Computed values

At the DFT (r2SCAN) level, neutral Vac_Sc (14-fold site) in Sn2PtSc6 in #157 (calculated in a cell of 27 atoms) shows a density of states within about 0.4 eV of the Fermi energy of 1.064 states/eV per atom.

At the hybrid DFT (HSE06) level, BaGeAs2(1 1 0) in #122 (7.9 Å slab) shows an ionization potential of 4.2 eV.

According to PET-MAD-S 1.6 (machine-learned potential), MoV in #221 has an atomic volume of 14 Å3/atom.

At the HSEsol level, MnTa3Se8 in #44 (remark: not the ground state) shows a highest spin moment of any atom of 3.697 μB.

At the DFT (r2SCAN) level, a neutral Mg-on-Zr antisite (6-fold site) in MgZr3C2 in P63/mmc (36-atom cell) shows a mean outward NN displacement Δr around the defect of 0.059 Å and a maximum change in position of a host atom of 0.059 Å.

At the DFT (PBEsol) level, Ga3InSr2O8 in #166 shows a static k value of 12.

According to DFT (r2SCAN), Pt_Ni (site 1 of 2) in CuNi6Ge in #187 (1/18 substitution) (remark: doubtful: it includes the strain energy of another functional's geometry) has a substitution energy of -0.2 eV.

At the vdW-DF2 level, the (100) surface of MnNi3 in I4/mmm (7.0 Å film) (remark: not the ground state) shows a vacuum work function of 4.3 eV.

According to r2SCAN+rVV10, AlGa2Co3(1 1 0) in #123 (4.0 Å slab) has a density of states within about 0.2 eV of the Fermi energy of 0.450 states/eV per atom, a spin polarization around the Fermi energy of -29.95 % and a highest spin moment of any atom of 1.515 μB.

According to DFT (r2SCAN), Pb_In (6-fold site) in Bi3In3S8 in #166 (1/6 substitution) has a substitution energy of -0.3 eV.

At the DFT (PBEsol) level, NiZr4S8(1 0 0) in #12 (8.4 Å slab) shows a density of states within about 0.2 eV of the Fermi energy of 0.396 states/eV per atom.

At the DFT (PBEsol) level, the (11-20) surface of ScSb in P63/mmc (4.1 Å film) shows an ionization potential of 5.5 eV.

At the DFT (r2SCAN) level, Sn4Pd in #125 shows an atomic volume of 24 Å3/atom. As measured, Sn4Pd (Aea2) has a volume of 23.55 Å³/atom (diffraction).

According to WC, Ti2Zr2CN3 in #160 has a density of states within about 0.2 eV of the Fermi energy of 0.335 states/eV per atom.

According to DFT (PBEsol), As_Sb (site 3 of 4) in Ga4HgSb4Te in #160 (1/16 substitution) has a substitution energy of -0.2 eV.

At the DFT (r2SCAN) level, Ru_Cu in cuprite (Cu2O) (1/16 substitution) shows a total spin magnetic moment of the cell of 2.999 μB and a highest spin moment of any atom of 1.898 μB.

According to DFT (r2SCAN), neutral P_In (site 2 of 3) in ordered In0.75Ga0.25P in #24 (vs. pure elements, 32 atoms/cell) (remark: doubtful: it includes the strain energy of another functional's geometry) has an E_f of 2.8 eV.

According to DFT (r2SCAN), Ga2AgPd6 in #69 has a density ρ of 10.94 g/cm^3, a mean nearest-neighbor separation of 2.611 Å, a lattice constant a of 4.222 Å, a lattice parameter b of 10.10 Å, a unit-cell edge length c of 12.62 Å and a mean Ga–neighbor distance (12 nearest neighbors) of 2.749 Å.

According to HISS, Zr_W (site 3 of 3) in AlW5Ta6 in #12 (1/10 substitution) has a density of states within about 0.4 eV of the Fermi energy of 0.575 states/eV per atom.

According to DFT (PBEsol), AlIn4P4Sb(11-20) in #8 (6.3 Å slab) has a specific surface energy of 0.6 J/m2.

At the DFT (PBEsol) level, neutral Vac_Pu in cubic Laves phase Rh2Pu (calculated in a cell of 24 atoms) shows a mean outward NN displacement Δr around the defect of -0.044 Å and a maximum change in position of a host atom of 0.288 Å.

According to DFT (r2SCAN), Zn2Ag3Sc(10-10) in #194 (3.9 Å slab) has a specific surface energy of 1.2 J/m2.

At the rVV10 level, a nanosheet of Ga2RaBr6 in #146 (thickness 1 layer) shows an energy of cleavage of 0.2 J/m2.

At the DFT (r2SCAN) level, Co_Pd (3-fold site) in Pd4Sr2As3 in #119 (1/20 substitution) shows a lattice constant a of 4.313 Å, a unit-cell edge length c of 19.98 Å, a mean dopant-site bond length (CN = 3) of 2.242 Å and a volume change per atom of -0.889 %.

According to optB86b-vdW, Ga2Rh4Mg5(0 0 1) in #2 (22.4 Å slab) has a density of states within about 0.2 eV of the Fermi energy of 0.326 states/eV per atom.

At the r2SCAN+rVV10 level, Co3RhRu in #8 shows a net magnetic moment μ of 1.6 μB per atom.

According to HSE06+D3(BJ), a sheet of HfSTe in Pm (1 layer) (remark: doubtful: the cells may differ in a second way, such as a distortion that only some of them made, so their differences needn't come from the stated change) has a conduction band minimum below the vacuum level of 4.7 eV.

According to hybrid DFT (HSE06), L21 GaNi2Zr(1 1 0) (4.3 Å slab) has a density of states within about 0.2 eV of the Fermi energy of 0.815 states/eV per atom.

According to hybrid DFT (HSE06), Ti4AlC2O in Amm2 has a density of states within about 0.4 eV of the Fermi energy of 0.274 states/eV per atom.

At the DFT (PBEsol) level, Ru7NiSi12 in #21 shows an E_form of -0.6 eV atom⁻¹.

According to DFT (PBEsol), the (100) surface of MnFeAl in P4/nmm (5.6 Å film) has a specific surface energy of 2.7 J/m2.

According to DFT (LDA), Ti2Zr2GeSi in #99 has a density of states within about 0.4 eV of the Fermi energy of 0.842 states/eV per atom.